Simulation summary

DFT-HSE06 predicts that triclinic Sr10O4(AsO3)3(AsO4) [P1, #1] has a theoretical smallest direct gap of 4.57 eV and a crystallographic density D_x of 4.41 g/cm^3. DFT-HSE06 gives orthorhombic TiGeTe4 [Cmc21, #36] a theoretical smallest direct gap of 0.86 eV and a theoretical E_g^SOC of 0.61 eV. DFT-HSE06 predicts that orthorhombic MgB2C2 [Cmce, #64] has a theoretical smallest direct gap of 2.00 eV. DFT-HSE06 gives orthorhombic K2MgSe2 [Ibam, #72] a theoretical smallest direct gap of 3.66 eV and a theoretical E_g^SOC of 3.40 eV. DFT-HSE06 predicts that triclinic Al5O6(AsO4) [P1, #1] has a theoretical smallest direct gap of 5.49 eV. DFT-HSE06 predicts that SrHfO3 [Pnma] has a theoretical smallest direct gap of 5.87 eV and a theoretical E_g^SOC of 5.76 eV. Measurements on SrHfO3 (Pnma) find a band gap of 6.1 eV (film, spectroscopic ellipsometry). DFT-HSE06 gives tetragonal HfTi2O6 [I41/amd, #141] a theoretical smallest direct gap of 3.82 eV. DFT-HSE06 predicts that orthorhombic Ca2NbO4F [Pnma, #62] has a theoretical smallest direct gap of 5.53 eV, a crystallographic density D_x of 3.62 g/cm^3 and an energy relative to the most stable decomposition products of -4 meV/atom.